Calculated properties

* Ca1 F6 Pd1 (Fm-3m, no. 225), biaxial ε∥ = +3%, (111) plane: r²SCAN volume 18 Å³ per atom [lab value: unstrained Ca1 F6 Pd1 (R-3): volume = 14.18 Å³/atom (diffraction)]
* bismuth(III) sulfide (Bi2S3) (P2_1/m, no. 11), fixed Bi2Se3 cell: CAM-B3LYP theoretical smallest direct gap 4.424 eV [lab value: Bi2S3 (Pnma): smallest direct gap = 1.7 eV (electrodeposited film)]
* zinc monoantimonide (ZnSb) (P-1, no. 2): PBEsol theoretical band gap 0.0 eV [lab value: ZnSb (Pbca): band gap = 0.56 eV (298 K, from conductivity slope or optical absorption edge, not stated which)]
* F2 I1 Na1 (P6_3/mmc, no. 194): HSE12 theoretical smallest direct gap 2.244 eV
* LaYIr4 (F-43m): PBEsol+SOC (remark: doubtful: the average over energy may be far from the value at the Fermi level itself, and can even change the other way) density of states within about 0.2 eV of the Fermi level 0.697 states/eV per atom
* pyrochlore Lu2V2O7: r²SCAN density of states within about 0.4 eV of the Fermi level 0.222 states/eV per atom, spin polarisation near the Fermi level 99.98 %, largest spin moment on one atom 0.889 μB [lab value: ordered moment = 0.97 μB (powder, for V, 5 K, SQUID saturation moment per V)]
* Y4RuCo (I422): PBEsol elastic constant C33 117.8 GPa, elastic constant C44 2.53 GPa, Poisson's ratio (Hill average) 0.418
* PtAu3 (Pmmm): r²SCAN electron-phonon coupling constant λ 0.135, electrons' mean free path at 300 K 36.30 nm
* SrMgNBr (R-3m): HSE06 theoretical smallest direct gap 3.068 eV
* As1 Ga3 Sb2 (P6_3mc, no. 186): HISS theoretical smallest direct gap 0.349 eV
* Mo2 Se1 Te7 W2 (Pm, no. 6): r²SCAN+rVV10 highest zone-centre vibration of the computed cell 306.2 cm⁻¹, energy of mixing from WMoSe4 and WMoTe4 in the P-6m2 structure 13.60 meV/atom
* Cu1 Sn1 Zr2 (P4/mmm, no. 123): PBEsol density of states within about 0.2 eV of the Fermi level 0.839 states/eV per atom, mean Fermi velocity 3.467 10⁵ m/s, shear modulus (Hill average) 40.03 GPa, Young's modulus (Hill average) 107.8 GPa, elastic constant C11 145.4 GPa, elastic constant C12 88.83 GPa
* As3 Mg2 Sb1 Sr4 (Cm, no. 8): PET-OMat-S (machine-learned potential) formation energy -1.0 eV per atom
* Be1 S4 Zn3 (P-43m, no. 215), uniaxial strain ∥ [001]: -0.8%: PET-OMat-S (machine-learned potential) volume 19 Å³ per atom
* Ti2PdAg (Fm-3m), on the lattice of Sc2PdAg: PBEsol density of states within about 0.2 eV of the Fermi level 1.559 states/eV per atom, mean Fermi velocity 2.097 10⁵ m/s, spin polarisation near the Fermi level 31.63 %, largest spin moment on one atom 0.623 μB
* LaYO2 (R-3m): r²SCAN formation energy -3.1 eV per atom
* In1 Li1 Pd1 Ru1 (F-43m, no. 216): HSE06 bulk modulus 130 GPa
* As5 Ga8 P1 Sb2 (R3m, no. 160), fixed Al8PAs5Sb2 cell: HSE12+SOC theoretical band gap 0.3 eV
* anatase-type zirconium dioxide, biaxial ε∥ = -1.2%, (110) plane: MS-B86bl energy relative to the unstrained cell 2.461 meV/atom, mean in-plane stress, positive in tension -2.097 GPa
* Ag3 Au2 Zn1 (P4/mmm, no. 123): r²SCAN resistivity times mean free path, ρλ (along c) 9.665 10⁻¹⁶ Ω m²
* B1 In1 N1 P1 (P3m1, no. 156), at 5 gigapascals: HSE06 theoretical smallest direct gap 0.809 eV
* ordered In0.5Al0.5Sb (P-4m2, no. 115), biaxial ε∥ = +1.6%, (001) plane: MS0 volume 33 Å³ per atom
* Cs1 H1 Sn1 (Ama2, no. 40), [010]–[100] shear strain: +0.75%: PBEsol theoretical band gap 0.6 eV
* Co1 Si1 Ti4 (I422, no. 97): MACE-MPA-0 (machine-learned potential) volume 15 Å³ per atom